ZnSiO3 (Imm2, no. 44), -1.2% isotropic strain within the (100) plane; MACE-MPA-0 (machine-learned potential); volume: 9 Å³/atom; vs observed: unstrained ZnSiO3 (C2/c): volume = 11.05 Å³/atom (diffraction)
CuCoMn2Ge2 (P-6m2, no. 187); PBE; net magnetic moment: 0.9 μB/atom
Nb4ZrHf (F-43m, no. 216), with the lattice vectors of HfZrW4; r2SCAN; density of states within about 0.2 eV of the Fermi level: 1.499 states/eV per atom
rock salt InN, +2.4% isotropic strain within the (001) plane; MACE-MPA-0 (machine-learned potential); volume: 13 Å³/atom; vs observed: unstrained InN (P63mc): volume = 15.39 Å³/atom (diffraction)
lithium niobate-type FeTiO3, external pressure of 5 GPa; revPBE; largest spin moment on one atom: 3.665 μB; vs observed: FeTiO3 (ilmenite, R-3) at ambient pressure: ordered moment = 4 μB (for Fe)
MgCd2ZnTe4 (Cm), +4.5% shear strain between [100] and [010]; PBEsol; hole mass (harmonic mean over directions): 0.222 m_e; energy relative to the unstrained cell: 2.337 meV/atom; shear stress: 0.511 GPa
Ga4In2As5Sb (P3m1, no. 156), uniaxial [11-20] strain of -2%; PET-OMat-S (machine-learned potential); energy relative to the unstrained cell: 2.471 meV/atom; uniaxial stress, positive in tension: -1.459 GPa
SbPO5 (C2/c, no. 15), +1.2% shear deformation between [010] and [100]; optB88-vdW; mean electron effective mass: 0.65 m_e